Simulation summary

## zircon-type thulium orthophosphate
DFT (r2SCAN) results
ΔEf: -3.3 eV per atom
lab value: formation enthalpy = -1965 kJ/mol (powder, 298.15 K, oxide-melt solution calorimetry)

## orthorhombic CPtZr₃ (Cmcm, #63)
DFT (r2SCAN) results
ΔEf: -0.9 eV per atom

## monoclinic zirconium oxide (P2₁/c, #14)
r2SCAN+U results
ΔEf: -3.8 eV per atom
lab value: formation enthalpy = -1097.5 kJ/mol (baddeleyite, 298 K)

## α-SrSiO3 (C2/c)
r2SCAN0 results
ΔEf: -3.3 eV per atom
lab value: formation enthalpy = -1633.9 kJ/mol (298 K)

## monoclinic F₅NaSn (C2/c, #15)
DFT (r2SCAN) results
ΔEf: -2.8 eV per atom

## monoclinic AgGaY (C2/m, #12)
DFT (r2SCAN) results
ΔEf: -0.5 eV per atom

## triclinic Mo₃O₃₆OsSc₁₇ (P1, #1)
r2SCANh results
ΔEf: -3.4 eV per atom

## tetragonal AgBa₂O₄Sc (P4/mmm, #123)
r2SCAN+rVV10 results
ΔEf: -2.8 eV per atom

## hexagonal Cr₇N₁₆Rh (P6̄m2, #187)
DFT (r2SCAN) results
ΔEf: -0.2 eV per atom

## orthorhombic Fe₅Ti (Cmmm, #65)
DFT (r2SCAN) results
ΔEf: -0.1 eV per atom

## orthorhombic Cu₂S₃Si (Cmc2₁, #36)
HSE06+D3 results
ΔEf: -0.6 eV per atom

## monoclinic BiGd₃O₃ (C2/m, #12)
r2SCAN+rVV10 results
ΔEf: -3.0 eV per atom